Computed values

- Mg2Zn, thin (001)-oriented layer, ~10 Å thick ({0001} of the parent hexagonal lattice): GGA-PBE vacuum work function 3.83 eV
- Ti3CoPd2Ge3 (010) [Amm2], 17.2 Å slab: GGA-PBE vacuum work function 3.89 eV
- niobium disulfide [P6_3/mmc], freestanding sheet, 2-layer-thick film: LDA+SOC vacuum work function 6.35 eV
- Janus PtSSe [P3m1], sheet, 4 layers: GGA-PBE (remark: doubtful) vacuum work function 5.67 eV
- TiSSe, As replacing S (As(S)) in a sheet, sublattice concentration 1/12: GGA-PBEsol vacuum work function 5.58 eV
- eta2-AlCu (010), 6.0 Å slab: DFT-LDA vacuum work function 4.88 eV
- indium antimonide (010) [Pmmn], 12.0 Å slab: GGA-PBE vacuum work function 4.41 eV [experiment: InSb (F-43m): work function 4.62 eV]
- HgSnN2 (11-20) [P3m1], 3.5 Å slab: GGA-PBEsol (remark: doubtful) vacuum work function 4.98 eV
- CdIn2 [C2/m], (001) surface, 22.8 Å film: PBE+D3 vacuum work function 3.97 eV
- RhO2 [P42/mnm], (110) surface, 9.5 Å film: optB88-vdW vacuum work function 6.80 eV
- AuCd (11-20) [R-3m], 10.5 Å slab: GGA-PBEsol vacuum work function 4.35 eV
- Ca2N [R-3m], (11-20) surface, 5.3 Å film: GGA-PBE vacuum work function 2.36 eV [experiment: Ca2N (R-3m): work function 2.6 eV (photoemission)]
- tin, thin (001)-oriented layer, thickness of about 9 Å, with substitution of the outermost Sn by Si: WC vacuum work function 4.12 eV
- Li2PdIn (110) [F-43m], 4.5 Å slab: DFT-LDA vacuum work function 3.57 eV
- L12 Fe3Pd [Pm-3m], (111) surface, 8.5 Å film: GGA-PBEsol vacuum work function 4.85 eV
- PtTe [P63/mmc], (10-10) surface, 11.0 Å film: r²SCAN vacuum work function 4.72 eV
- Ti2Te2P, B replacing P (B(P)) in a sheet, 14.3% B doping: DFT-LDA vacuum work function 5.23 eV
- AgIn (11-20) [P3m1], 6.2 Å slab: rSCAN (remark: doubtful) vacuum work function 4.38 eV
- ScAg2 (100) [I4/mmm], 3.6 Å slab: GGA-PBE vacuum work function 3.77 eV
- titanium nitride (001), 8.4 Å slab: DFT-LDA vacuum work function 3.12 eV [experiment: TiN (Fm-3m): work function 3.74 eV]
- Ni3Sn4 (001) [C2/m], 15.0 Å slab: GGA-PBE vacuum work function 4.06 eV
- LiMg7 (11-20) [P-6m2], 6.3 Å slab: GGA-PBEsol vacuum work function 3.35 eV
- HfTiC (11-20) [R3m], 4.7 Å slab: GGA-PBEsol vacuum work function 3.35 eV
- carbon [R-3m], freestanding sheet, 4-layer-thick film: r²SCAN vacuum work function 4.33 eV [experiment: C (single-layer graphene, P63/mmc): work function 4.57 eV (monolayer)]